Computed values

## ScGaN2 (Fd-3m)
GGA-PBEsol results
average volume per atom: 10.3 Å3/atom

## NbVW2S4Se4 (P-6m2)
DFT-LDA results
remark: doubtful
average volume per atom: 18.2 Å3/atom

## NiAg2In (P3m1), at 2 GPa
GGA-PBEsol results
average volume per atom: 16.1 Å3/atom

## B2 TiPt (Pm-3m), at 9 GPa
r²SCAN results
average volume per atom: 15.2 Å3/atom
expt.: TiPt (Pm-3m) at ambient pressure: volume 16.26 Å³/atom (diffraction)

## In4PAs3 (Pmm2), biaxially strained by +2.4% in the (001) plane
vdW-DF-cx results
average volume per atom: 28.9 Å3/atom

## rutile tungsten dioxide (P42/mnm)
GGA-PBE results
average volume per atom: 11.1 Å3/atom
expt.: WO2 (P21/c): volume 11.09 Å³/atom (diffraction)

## Bi3AlO6 (Cm)
GGA-PBE results
average volume per atom: 15.0 Å3/atom

## CsCl-type ruthenium monosilicide, biaxially strained by +1.5% in the (110) plane
PET-MAD-S 1.6 (machine-learned potential) results
average volume per atom: 12.6 Å3/atom

## FePd (R-3m), -1% biaxial strain in the (10-10) plane
DFT-LDA results
average volume per atom: 12.7 Å3/atom

## In3GaO6 (R-3), R-3 atomic arrangement with 50% mixed pairs
r2SCAN+D3(BJ)-ATM results
average volume per atom: 11.9 Å3/atom

## potassium (K) (Im-3m), under 3 GPa pressure
AM05 results
average volume per atom: 48.1 Å3/atom
expt.: K (Im-3m) at ambient pressure: volume 72.23 Å³/atom (78 K, diffraction)

## SnGe (P63/mmc), under 4 GPa pressure
GGA-PBE results
average volume per atom: 23.2 Å3/atom